When potassium calcium triiodide (KCaI3) (Cmcm, no. 63) is calculated with HSE06 hybrid DFT, the calculated least direct gap is 4.80 eV. When Y3ScO6 (Ia-3) is calculated with HSE06 hybrid DFT, the calculated least direct gap is 5.36 eV. When AgSbSe (Pnma) is calculated with HSE06 hybrid DFT, the calculated least direct gap is 0.63 eV. When CaGa2O(BO3)2 (R32) is calculated with HSE06 hybrid DFT, the calculated least direct gap is 5.79 eV, the density is 3.14 g/cm³ and the energy above competing phases is 18 meV/atom. Experimentally, LaSi3N5 (P212121) has an optical gap of 4.5 eV (as the onset of absorption, at an unstated temperature, by diffuse reflectance). When LaSi3N5 (P2_12_12_1, no. 19) is calculated with HSE06 hybrid DFT, the calculated least direct gap is 4.83 eV. We ran r2SCAN meta-GGA on HgAg2SiO4 (P2_12_12_1, no. 19) (NSP calculation) and found that its calculated least direct gap is 0.93 eV. We ran r2SCANh on ZnHgMg2S4 (I-42m, no. 121) and found that its calculated least direct gap is 2.81 eV, its calculated band gap with spin-orbit coupling is 2.79 eV, its density is 4.08 g/cm³ and its energy above competing phases is 28 meV/atom. When Lu2Be2SiO7 (P-421m) is calculated with HSE06 hybrid DFT, the calculated least direct gap is 6.83 eV. When Bi2OSe2 (P4/nmm, no. 129) is calculated with HSE06+D3, the calculated least direct gap is 1.02 eV, the calculated band gap with spin-orbit coupling is 0.38 eV, the density is 8.60 g/cm³ and the energy above competing phases is 37 meV/atom. As measured, Sr2NiWO6 (I4/m) has a band gap of 3.3 eV (powder, UV-vis diffuse reflectance). We ran r2SCAN+U on double perovskite strontium nickel tungstate (I4/m, no. 87) and found that its calculated least direct gap is 3.53 eV. We ran HSE06 hybrid DFT on K3BP2 (C2/c) and found that its calculated least direct gap is 2.59 eV. We ran HSE06+D3 on Cd4SeS3 (Pmn21) and found that its calculated least direct gap is 2.10 eV, its calculated band gap with spin-orbit coupling is 2.05 eV, its density is 5.13 g/cm³ and its energy above competing phases is 2 meV/atom. Experiment gives InCd2CuSe4 (alloy, F-43m) a band gap of 1.05 eV. When InCd2CuSe4 (I-42m, no. 121) is calculated with r2SCAN+rVV10, the calculated least direct gap is 0.29 eV and the calculated band gap with spin-orbit coupling is 0.25 eV. We ran HSE06 hybrid DFT on V3GdO9 (C2/c, no. 15) and found that its calculated least direct gap is 4.23 eV and its calculated band gap with spin-orbit coupling is 4.22 eV. When Ag2InAlSe4 (I-4) is calculated with HSEsol, the calculated least direct gap is 1.53 eV, the calculated band gap with spin-orbit coupling is 1.47 eV, the density is 5.47 g/cm³ and the energy above competing phases is 1 meV/atom. When Ti3Pb2O8 (C2/m, no. 12) is calculated with HSE06 hybrid DFT, the calculated least direct gap is 3.00 eV and the calculated band gap with spin-orbit coupling is 2.72 eV.